Simulation summary

Sr$_{3}$Co$_{2}$O$_{6}$ in I4/mmm; PBEsol+U; net magnetization: 0.36 μB/atom; vs measured: Sr3Co2O6 (R-3c): saturation moment per atom 0.4091 μB (powder, in a saturating field, SQUID magnetometry)
ScBrI$_{2}$ in C2/m, at 3 GPa; HSE06+D3; mean atomic volume: 31.5 Å³/atom
Ga2Te2Se in I41md; HSE06; calculated band-gap energy: 1.72 eV; vs measured: Ga2Te2Se (defect zincblende, vacancies without long-range order, F-43m): band gap 1.27 eV (optical transmission and reflectance)
CrMoNi$_{8}$ in P4/m; SevenNet-l3i5 (machine-learned potential); Voigt–Reuss–Hill shear modulus: 72.65 GPa; E$_{VRH}$: 196.5 GPa; highest Gamma-point phonon wavenumber of the calculated cell: 275.6 1/cm; enthalpy of mixing ΔH$_{mix}$ from the I4/m end members CrNi$_{4}$ and MoNi$_{4}$: -8.155 meV/atom; Poisson's ratio from the Hill-averaged bulk and shear moduli: 0.352; polycrystalline longitudinal sound velocity: 5.914 km s⁻¹
HgB$_{2}$C$_{8}$N$_{8}$ in P$\bar{3}$m1, -3% biaxial strain in the (0001) plane; rVV10; energy relative to the unstrained structure: 3.552 meV/atom; average in-plane normal stress (+ tensile, − compressive): -1.117 GPa
wurtzite BAs in P63mc; HSE06 (remark: doubtful: it includes the strain energy of another functional's geometry); heat of formation: -0.11 eV/atom
Mg$_{3}$BN$_{3}$ in P4/mmm; WC; heat of formation: -0.91 eV/atom
Na2LiTaS4 in P-42m; LDA; heat of formation: -1.15 eV/atom
Ta$_{2}$Si$_{3}$C$_{5}$ in P3m1; PBEsol; heat of formation: 0.04 eV/atom
AuCoSe$_{2}$ in P6$_{3}$/mmc, on the lattice of AuCoS2; r2SCAN; lowest zone-centre optic mode frequency (negative when imaginary): -29.57 1/cm
Mg$_{3}$MoP$_{4}$ in Pmn2$_{1}$, -1% uniaxial strain along [100]; B1WC; calculated band-gap energy: 1.46 eV
GeS$_{2}$ in I$\bar{4}$2d, +2.4% biaxial strain in the (110) plane; HSE06; a-axis lattice constant: 5.741 angstrom; lattice parameter c: 9.229 angstrom; crystallographic density D$_{x}$: 2.989 g/cm³; ⟨d$_{NN}$⟩: 2.230 angstrom; shortest Ge–neighbor distance in the first coordination shell: 2.230 angstrom; longest Ge–neighbour distance in the first coordination sphere: 2.233 angstrom; vs measured: unstrained GeS2 (II, I-42d): a = 5.48, c = 9.14 Å; unstrained GeS2 (phase not stated): density 2.94 g/cm³ (287 K)
NbWGeC$_{3}$ in P3m1; HISS+SOC; calculated band-gap energy: 0.00 eV
Ni$_{2}$CuIn in P4/mmm; HSE06; DOS within ~0.2 eV of E$_{F}$: 0.229 states/eV per atom; Fermi-surface average of v$_{F}$: 6.862 10⁵ m/s
Al$_{2}$SnS in I$\bar{4}$2d; LDA; heat of formation: -0.37 eV/atom
TaTiPd$_{2}$ in P4mm; HSE06; lowest zone-centre optic mode frequency (negative when imaginary): 130.1 1/cm